SevenNet-0 (machine-learned potential) run on CoCu (R-3m) finished: C44 = 15.38 GPa, Poisson's ratio νH in the Hill approximation = 0.409
SevenNet-l3i5 (machine-learned potential) run on InBiO2 (R-3m), (10-10) surface, 8.7 Å film finished: specific surface energy = 0.4 J/m²
DFT (PBEsol) run on cubic Laves phase ZrFe2, neutral zirconium vacancy defect, 24-site supercell finished: density of states within about 0.4 eV of the Fermi energy = 0.987 states/eV per atom, DOS spin polarization near EF = -9.71 %, net magnetic moment of the simulation cell (spin only) = 22.57 Bohr magnetons, maximum local spin moment = 1.829 Bohr magnetons
r2SCAN meta-GGA run on Sr2FeRuO6 (Fm-3m) finished: bulk elastic modulus = 171 GPa
r2SCAN meta-GGA run on TiNiCuAl (F-43m) finished: volume = 13 Å3/atom
HISS run on scandium triiodide (R-3), nanosheet, 3-layer finished: computed smallest direct gap = 3.861 eV
rVV10 run on CaMgP2Se6 (R3) finished: average electron effective mass = 0.75 m0
PBEsol+DMFT run on FeCo7Ni2 (P3m1), substitutional zinc on the cobalt site (site 3 of 7), 14.3% Zn substitution finished: largest paramagnetic-state d-shell local moment at long times = 1.592 Bohr magnetons, maximum equal-time d-shell moment = 2.301 Bohr magnetons
BEEF-vdW run on Mg3Y3PdCuAl (P3), neutral aluminum-on-magnesium antisite, 27-site supercell finished: density of states within about 0.4 eV of the Fermi energy = 0.712 states/eV per atom
PBEsol+DMFT run on iron diboride(10-10) surface (P63/mmc), d_slab = 4.8 Å finished: largest paramagnetic-state d-shell local moment at long times = 0.676 Bohr magnetons, maximum equal-time d-shell moment = 1.797 Bohr magnetons, quasiparticle mass enhancement factor m*/mb = 1.871
DFT (PBEsol) run on KHgS (C2/m) finished: lowest optical phonon frequency at Γ (imaginary shown as negative) = 47.42 cm⁻¹
N12 run on BaSrSi (F-43m), neutral barium vacancy defect, 24-atom supercell, elemental reference states (remark: doubtful: it includes the strain energy of another functional's geometry) finished: defect formation enthalpy ΔHf = 2.0 eV
DFT (PBEsol) run on Ti3Ni4 (R-3), substitutional yttrium on the titanium site, 1 of 12 replaced finished: substitution energy = 0.7 eV
r2SCAN+SOC run on Mg3La3Ir2Au(10-10) surface (P-62m), d_slab = 6.5 Å finished: work function = 2.7 eV
vdW-DF2 run on Nb2PtSi2 (P4/mbm), neutral Si-on-Pt antisite, 30-atom cell, from the pure elements (remark: doubtful: it includes the strain energy of another functional's geometry) finished: defect formation enthalpy ΔHf = 2.5 eV
HSE06 hybrid DFT run on Cu2GeTe3 (Imm2), (010) surface, 18.8 Å film (remark: doubtful: it includes the strain energy of another functional's geometry) finished: specific surface energy = 0.3 J/m²
PET-OMat-S (machine-learned potential) run on Mo2Ru3Ni(11-20) surface (P3m1), d_slab = 4.1 Å finished: specific surface energy = 2.5 J/m²
HSE06 hybrid DFT run on yttrium orthovanadate (Cmcm), substitutional lead on the yttrium site, 1 of 6 replaced finished: computed width of the largest electronic gap close to EF = 2.431 eV, computed energy separation between the highest filled and lowest empty states = 1.039 eV, net magnetic moment of the simulation cell (spin only) = 1 Bohr magnetons, maximum local spin moment = 0.223 Bohr magnetons [experimental value: undoped YVO4 (zircon, I41/amd): band gap 3.8 eV (single crystal, optical absorption and reflectance)]
DFT (PBEsol) run on Ge5As (C2/m) finished: average distance from Ge to its 6 nearest neighbors = 2.677 angstrom, average distance from As to its 6 nearest neighbors = 2.663 angstrom
BEEF-vdW run on K3Mn2O8 (R-3m), neutral potassium vacancy defect (6-fold site), 26-atom supercell, elemental reference states (remark: doubtful: it includes the strain energy of another functional's geometry) finished: defect formation enthalpy ΔHf = 3.8 eV
HSE06 hybrid DFT run on TiSi3C4 (P3m1) finished: computed width of the largest electronic gap close to EF = 1.552 eV, computed energy separation between the highest filled and lowest empty states = 1.552 eV
DFT (PBEsol) run on BaCa3Zn2N2Sb2 (Pm) finished: E_form = -0.8 eV per atom
DFT-LDA run on W2TiSiC4(11-20) surface (P3m1), d_slab = 8.0 Å finished: ionization potential = 4.6 eV
HSE06 hybrid DFT run on HgGeSe(100) surface (Pmn21), d_slab = 11.6 Å (remark: doubtful: it includes the strain energy of another functional's geometry) finished: specific surface energy = 0.2 J/m²